Simulation summary

| compound | space group | case | functional | remark | result | measured |
|---|---|---|---|---|---|---|
| cubic Ca₃CoO₆ | Fm3̄m, no. 225 | - | SCAN | - | largest spin moment on one atom 1.372 μB | - |
| CaCu3O4 | Cmmm | -0.5% uniaxial strain along [010] | DFT-r2SCAN | - | largest spin moment on one atom 0.572 μB; energy relative to the unstrained cell 0.307 meV/atom; uniaxial stress, positive in tension -1.645 GPa | - |
| tetragonal Sc₄CoCu₃ | P4/mmm, no. 123 | biaxial ε∥ = -1.2%, (001) plane | DFT-PBEsol | doubtful | largest spin moment on one atom 0.446 μB; energy relative to the unstrained cell 1.738 meV/atom | - |
| monoclinic BaLaFeSnO₆ | Pc, no. 7 | ferromagnetic | TASK | - | largest spin moment on one atom 4.200 μB | - |
| UCuAs2 | P4/nmm | +1.5% biaxial strain in the (001) plane | DFT-HSE06 | doubtful: differences from other cells or methods may come from unequal k-meshes, smearings or other settings | largest spin moment on one atom 2.014 μB | - |
| calcite-type FeBO₃ | - | +2% [0001] uniaxial strain, lateral dimensions fixed | r²SCAN+rVV10 | - | largest spin moment on one atom 4.115 μB | unstrained FeBO3 (R-3c): ordered moment 4.7 μB (for Fe, at 77 K) |
| orthorhombic CaCuO₂ | Pmmn, no. 59 | - | PBEsol+U | - | largest spin moment on one atom 0.664 μB | CaCuO2 (P4/mmm): ordered moment 0.51 μB (for Cu) |
| monoclinic OsS₂I₁₂ | C2/m, no. 12 | - | rVV10 | doubtful: the result may have an error that comes from the set-up or the analysis | largest spin moment on one atom 1.102 μB | - |